Computed values

trigonal As1 F6 In1 V1 (P3), constrained to the VInSbF6 lattice by DFT-r2SCAN → magnetic moment per atom 0.3 μB/atom
orthorhombic NiPdAg4 intermetallic (Pmmm), constrained to the PtPdAg4 lattice by SevenNet-0 (machine-learned potential) → minimum optical phonon frequency ω_min at the Γ point (imaginary modes negative) 26.16 cm⁻¹
trigonal potassium magnesium bismuth bromide KMgBiBr6 (P312) by AM05 → formation energy from the elements -1.5 eV per atom
LaAlIn2O6 (R-3) by DFT-PBEsol (remark: without LO-TO splitting) → ω_max(Γ) 594 cm⁻¹
cubic MnPd2Ga intermetallic (Fm-3m) by OFR2 → cell volume per atom 14 Å3/atom
tetragonal N1 O1 Ta1 (I41md), -4.5% (001) biaxial strain by MS0 → cell volume per atom 13 Å3/atom [observed: unstrained N1 O1 Ta1 (P21/c): volume 10.76 Å³/atom (diffraction)]
In2Ga2N3Sb (R3m), at 4 GPa by DFT-r2SCAN → near-Fermi-level density of states (DOS, window half-width ≈ 0.2 eV) 0.107 states/eV per atom
2-MnP4, -1% (010) biaxial strain by DFT-r2SCAN → E(ε) − E(0) 3.700 meV atom⁻¹, mean in-plane stress (negative in compression) -4.184 GPa
Ta4Nb4NiPd3 (I4mm), at 1.5 GPa by PET-OMAD-S (machine-learned potential) → cell volume per atom 16 Å3/atom
WC-type RuB by SCAN → cell volume per atom 10 Å3/atom
triclinic ordered Al1.5Ga0.5Te3 (P1) by SevenNet-0 (machine-learned potential) → bulk modulus B_0 21 GPa
monoclinic molybdenum vanadium carbide MoVC (P21/m) by DFT-HSE06 → calculated E_g 0.0 eV [observed: MoVC (hexagonal): band gap 0 eV (a metal, no gap)]